formula, space group, functional, remark, volume [Å³/atom], experiment
Co2Pt3Cu7, No. 65, PBEsol, -, 12.2, -
UTi2O6, C2/m, SevenNet-l3i5 (machine-learned potential), -, 12.6, volume = 12.45 Å³/atom (diffraction)
Zr3Pt4As4, No. 121, PBEsol, -, 20.4, -
wurtzite BAs, P63mc, r²SCAN, -, 13.7, BAs (F-43m): volume = 13.63 Å³/atom (diffraction)
Na2Tl3Br5, No. 12, HSE06, -, 33.8, -
Pt5Ga3, Pbam, GAM, -, 15.2, Pt5Ga3 (Cmmm): volume = 14.74 Å³/atom (diffraction)
La3YN4, No. 221, MS-B86bl, -, 17.7, -
GeO2, No. 72, r²SCAN, -, 14.6, GeO2 (P42/mnm): volume = 9.26 Å³/atom (diffraction)
Na8Mo2N4S3O, No. 1, HSE06, -, 19.3, -
Zn2Sn2PSb3, No. 5, PBEsol, -, 28.6, -
WMoGe2Si2, No. 123, PBEsol, -, 14.1, -
LaRhSn, P-62m, SevenNet-l3i5 (machine-learned potential), -, 23.3, -
Y2NiAl4Si2, I4/mmm, r²SCAN, -, 17.9, -
Sc2Pd3Sn2, No. 160, PBEsol, -, 18.7, -
RhPd6Pt2, Immm, PET-OMat-S (machine-learned potential), -, 15.2, -
As4Te3, No. 12, PBEsol, -, 25.0, -
YAgSnTe3, No. 11, HSE06, -, 30.4, -
Au3Cu2, No. 12, r²SCAN, -, 15.2, -
CsK3H4S2Se2, No. 1, r²SCAN, -, 26.8, -
BaBi2O6, No. 162, SevenNet-l3i5 (machine-learned potential), -, 18.2, -
In6Ga4AsP5Sb4, C2, GAM, -, 28.8, -
VFe3Mn2Ge2N2, No. 42, PBEsol, doubtful, 10.6, -
Ta4Rh5In, No. 123, MACE-MPA-0 (machine-learned potential), -, 16.2, -
Mg4SiGe, No. 123, r²SCAN, -, 21.2, -
SrLaAgZn, No. 6, PET-MAD-S 1.6 (machine-learned potential), doubtful: it relaxed to a cell whose proportions differ from the given one's by over 8%, 29.2, -
Ti8CdCu3, C2/m, PBEsol, -, 15.6, -
PtNb2S4Se2, No. 12, r2SCAN+D3(BJ), -, 20.1, -
NbRhNi2, Pmmn, PBEsol, -, 12.7, -
TaNbMo2C4, Cm, PET-OMAD-S (machine-learned potential), -, 10.7, -
Sc9Bi3C2N, No. 164, HSEsol, -, 18.1, -
ScU3Re8, No. 156, MACE-MPA-0 (machine-learned potential), -, 18.0, -
Si3GeC2, No. 36, PBEsol, -, 13.2, -